Calculated properties

At the TM level, CrMoRu$_6$ [P$\bar{6}$m2] (+3% uniaxial strain along [11-20], other dimensions held) shows a DOS near E$_F$ (about ±0.2 eV) of 1.124 states/eV per atom.

At the DFT (r2SCAN) level, WVPd$_4$ [P4/mmm] shows a DOS near E$_F$ (about ±0.2 eV) of 0.868 states/eV per atom.

According to MS1, ThSnS3 [P21/m] has a formation energy from the elements of -1.33 eV atom⁻¹.

At the DFT (r2SCAN) level, In$_3$Ga$_2$As$_3$Sb$_2$ [Imm2] (+3% uniaxial strain along [010], other dimensions held) shows an average nearest-neighbour interatomic distance of 2.639 Å, a minimum distance from Ga to its nearest neighbors of 2.540 Å and a longest Ga–X distance (X = first-shell neighbor) of 2.688 Å.

According to PBEsol+DMFT, Sc$_4$PdPtAl$_2$ [Pmm2] has a largest local d moment surviving at long times in the paramagnet of 0.009 Bohr magnetons, a max. instantaneous d moment of 0.744 Bohr magnetons and a mass enhancement m*/m of 1.001.

At the r2SCAN-L level, Li$_2$O [Pnma] (+1.5% uniaxial strain along [001]) (remark: doubtful) shows a hole effective mass m$_h$* harmonically averaged over directions of 1.613 mₑ.

At the hybrid DFT (HSE06) level, YAl12 [Fm-3m] shows a computed band gap of 0.00 eV.

At the SCAN0 level, Ag$_2$ZnSiS$_4$ [Pc] (+3% uniaxial strain along [010]) shows a computed band gap of 3.84 eV. Experimentally, unstrained Ag2ZnSiS4 (Pc) has an optical gap of 3.28 eV (at an unstated temperature, by diffuse reflectance spectroscopy).

According to MACE-MPA-0 (machine-learned potential), Mo$_4$NiGaS$_8$ [F$\bar{4}$3m] has a Voigt–Reuss–Hill shear modulus of 48.42 GPa, a VRH Young's modulus of 129.3 GPa, a single-crystal elastic constant C11 of 184.3 GPa, a single-crystal elastic constant C12 of 103.8 GPa, a single-crystal elastic constant C44 of 54.79 GPa and a Poisson's ratio (Voigt–Reuss–Hill average) of 0.335.

According to AM05, Fe$_2$Sn [P6$_3$/mmc] has a net magnetic moment μ of 1.40 μ_B/atom.

At the SevenNet-l3i5 (machine-learned potential) level, Cs3RbO2 [P-4m2] shows a min. optical phonon freq. at Γ (imag. as negative) of -38.30 cm^-1.

According to r2SCAN+rVV10, Ta$_2$WZrSe$_8$ [P$\bar{6}$m2] has a DOS near E$_F$ (about ±0.4 eV) of 0.401 states/eV per atom.

At the DD-r2SCANH level, CBrN [Pmmn] (+1.6% biaxial strain in the (010) plane) shows a computed band gap of 8.75 eV.

At the DFT (PBEsol) level, V$_3$Rh$_2$ [C2/c] shows a DOS near E$_F$ (about ±0.4 eV) of 1.214 states/eV per atom and a max. Γ phonon freq. (computed cell) of 306.2 cm^-1.

According to DFT (PBEsol), CePtPO [P4/nmm] (at 16 GPa) has a V/N of 14.2 Å³ per atom.

At the GLLB-SC level, β-PbO [Pbcm] (at 4 GPa) shows a CBM effective mass of 0.30 mₑ.